Computed values

Formula; Symmetry; Case; Method; Remark; Result; experimental value
TiRuTe; F-43m; -; PBE; -; harmonic average of the effective mass of holes over crystal directions 0.602 mₑ; -
cubic yttrium platinum antimonide (YPtSb); F-43m; +2% biaxial strain in the (001) plane, other dimensions held; r2SCAN+SOC; without LO-TO splitting; highest phonon wavenumber at q = 0 (without LO–TO splitting) 176 cm⁻¹; -
tetragonal hafnium silicon selenide (HfSiSe); P4/nmm; +2% biaxial strain in the (001) plane, other dimensions held; PBEsol; -; theoretical band gap 0.00 eV; -
In2TeSe; -; sheet; HSE06@PBE; -; theoretical band gap 1.78 eV; -
InAl2As2P; P3m1; -; r2SCAN; -; theoretical band gap 1.82 eV; -
trigonal Cd5S7SeZn3; P3m1; -; Stillinger-Weber (force field); -; "Hill shear modulus 38.40 GPa; Young's modulus E in the Hill approximation 97.90 GPa; elastic stiffness c11 128.2 GPa; elastic stiffness c12 46.81 GPa; elastic stiffness c13 42.77 GPa; elastic stiffness c33 130.8 GPa"; -
orthorhombic HILi2O; Pnma; -; PBE0@PBE; -; theoretical Eg (direct) 6.126 eV; -
tetragonal Au2BiCu2In; I4mm; -; PBEsol; -; heat of formation -0.06 eV atom⁻¹; -
monoclinic SeTe7V3W; Pm; -; optB88-vdW; -; theoretical band gap 0.00 eV; -
rhombohedral Ag2CoCu2; R3m; -; r2SCAN; -; atomic volume 13.9 Å³/atom; -
tetragonal BiSb4Tl5; I-4m2; -; PET-OMAD-S (machine-learned potential); -; min. optical phonon freq. at Γ (imag. as negative) 20.91 cm⁻¹; -
Al; Fm-3m; -1.2% biaxial strain in the (110) plane; PBEsol; -; atomic volume 16.1 Å³/atom; unstrained Al (Fm-3m): volume = 16.41 Å³/atom (diffraction)
trigonal Ge2SbSe5Y; P3m1; -; rev-vdW-DF2; -; heat of formation -0.70 eV atom⁻¹; -
cubic CoSiV; F-43m; +1% uniaxial strain along [001]; GW (G₀W₀@PBE); -; theoretical band gap 0.84 eV; -
Mg6AlSn; P-6m2; +1.5% biaxial strain in the (11-20) plane; SevenNet-l3i5 (machine-learned potential); -; atomic volume 22.1 Å³/atom; -
spherocobaltite (cobalt carbonate); -; -1.5% uniaxial strain along [0001]; PBE; -; atomic volume 9.5 Å³/atom; unstrained CoCO3 (R-3c): volume = 9.39 Å³/atom (diffraction)